{"compound": "LiCoPO4", "space_group": "#4", "method": "r²SCAN+U", "remark": "the magnetic order is undecided", "net magnetic moment μ [μ_B/atom]": 0.43, "measured": "LiCoPO4 (olivine, orthorhombic, Pnma): saturation moment per atom = 0.5143 μB (along b, pulsed-field magnetization)"}
{"compound": "RbFeIO6", "space_group": "C2", "method": "r²SCAN+U", "remark": "the magnetic order is undecided", "max. atomic moment [μB]": 3.43, "spontaneous magnetization [T]": 0.32, "energy of the lowest non-ferromagnetic order relative to the ferromagnetic state [meV per magnetic atom]": 0.0}
{"compound": "Ni3Si2O5(OH)4", "space_group": "#157", "method": "r²SCAN+U", "atomic volume [A^3/atom]": 9.8}
{"compound": "CoAuSe2Br4", "space_group": "#5", "method": "r²SCAN+rVV10", "net magnetic moment μ [μ_B/atom]": 0.00}